According to r²SCAN0, orthoferrosilite (ferrous metasilicate) has a calculated direct band gap of 4.32 eV.

In the lab, LaSb (Fm-3m) shows a band gap of 0 eV (NaCl type, a metal, no gap). According to LAK, B1 lanthanum antimonide (cell and ions relaxed in r2SCAN+rVV10) has a calculated band gap of 0.00 eV.

In the lab, Ba5Ta4O15 (P-3m1) shows a static permittivity of 28 (powder, microwave resonator). According to B3LYP, hexagonal perovskite Ba₅Ta₄O₁₅ has a static dielectric constant κ of 57.6.

As measured, BaTe (Fm-3m) has a formation enthalpy of -269.6 kJ/mol. According to PBEsol, NaCl-type barium telluride has an E_f of -1.79 eV atom⁻¹.